compound & space group & theory & bulk modulus [GPa] & experiment \\
\hline
yttrium trinitrate & R3 & r²SCAN & 16 & - \\
Mn₂Co₅SiB₂ & P4/mbm & r²SCAN & 235 & - \\
Sn₅Se₇ & C2/m & r²SCAN+rVV10 & 36 & - \\
BiMg2InO6 & R3 & r²SCAN & 147 & - \\
CaIr₃B₂ & P6/mmm & r²SCAN & 245 & - \\
ScAl(BO₃)₂ & R3̄ & r²SCAN & 200 & - \\
Sc₄TaN₅ & Immm & r²SCAN & 242 & - \\
LaGdO2 & R-3m & r²SCAN & 123 & - \\
Ir₄ZnB₃ & Pmmm & r²SCAN & 273 & - \\
CaTh3N4 & Pm-3m & r²SCAN & 170 & - \\
Ge2V2O7 & C2/c & r²SCAN+U & 100 & - \\
Ba3Zr2S7 & I4/mmm & r²SCAN & 65 & - \\
MnAl₃ & Cmcm & r²SCAN & 95 & - \\
α-zinc pyrovanadate & - & r²SCAN & 62 & bulk modulus = 58 GPa (powder, synchrotron XRD under pressure) \\
MgCu2-type ZrFe₂ & - & r²SCAN & 134 & bulk modulus = 129 GPa (polycrystal, sound velocities) \\
LiPrS₂ & R3̄m & r²SCAN & 45 & - \\
NaPrTe₂ & R3̄m & r²SCAN+rVV10 & 32 & - \\
Ca₆ZrO₈ & Fm3̄m & r²SCAN & 108 & - \\
AgZn₂GaS₄ & I4̄2m & r²SCAN & 74 & - \\
Sr4H7 & Pm & r²SCAN & 35 & - \\
stannite Cu2HgGeTe4 & I-42m & r²SCAN+rVV10 & 55 & - \\
PdAu2 & P-3m1 & r²SCAN & 164 & - \\
KFe₂Al₃Si₂O₁₀(OH)₂ & P1 & r²SCAN & 59 & - \\
Cd₃In₂Se₆ & R3 & r²SCAN+rVV10 & 34 & - \\